TiBrCl (Fddd) / DFT (PBE) / density 3.988 g/cm3 / mean distance to the closest neighbouring atom 2.728 angstrom / unit-cell parameter a 8.982 angstrom / b 9.351 angstrom / unit cell dimension c 12.95 angstrom
Ni₆BSn₂ (P6̄2m) / DFT (PBE) / E_f -0.16 eV per atom
theta-Al₂O₃ / GW (G0W0 from PBE) / calculated band-gap energy 7.25 eV [experiment: band gap 7.4 eV (θ)]
Li2Pt (P6/mmm) / PET-OMat-S (machine-learned potential) / E_f -0.55 eV per atom
TiSi₃C₄ (P4̄m2), -1.2% uniaxial strain along [001] / GFN1-xTB (tight binding) / calculated band-gap energy 0.79 eV
ReNi₂Zn (Pmmm), on the lattice of MnNi2Zn / optB88-vdW (remark: doubtful: it relaxed to a cell whose proportions differ from the given one's by over 8%) / DOS near EF (about ±0.2 eV) 0.959 states/eV per atom / mean Fermi speed 2.931 10⁵ m/s
LaYFe₂O₆ (Pmc2₁) / PBE+U / maximum site-projected spin moment 4.210 Bohr magnetons
Zr3Ge3N8 (C2), -0.5% biaxial strain in the (100) plane / SevenNet-l3i5 (machine-learned potential) / average volume per atom 13.0 A^3/atom
beta-quartz GeO₂ / PET-OMat-S (machine-learned potential) / average volume per atom 16.8 A^3/atom [experiment: GeO2 (P42/mnm): volume 9.20 Å³/atom (diffraction)]
PdSeS (P2₁/c) / rVV10 / shortest S–X distance (X in the first shell) 2.139 angstrom / largest S–ligand distance in the first coordination shell 2.417 angstrom
ScBN2 (P3m1) / DFT (PBE) / average volume per atom 10.3 A^3/atom
SbB₃N₄ (P6̄m2) / rev-vdW-DF2 / DOS near EF (about ±0.2 eV) 0.300 states/eV per atom
KLaTi₂O₆ (I4̄2m), +2% uniaxial strain along [001] / PBEsol+U / calculated smallest direct gap 2.310 eV
BiTaSe₄ (P2/m) / DFT-LDA / E_f -0.50 eV per atom
Zr₃Ga₂ (P4/mbm), +4.5% shear strain between [100] and [001] / r2SCAN meta-GGA / mean distance to the closest neighbouring atom 2.697 angstrom / shortest Zr–X distance (X in the first shell) 2.743 angstrom / largest Zr–ligand distance in the first coordination shell 3.707 angstrom
Fe₂Co₂Pd₃ (I4mm) / DFT-LDA / calculated band-gap energy 0.00 eV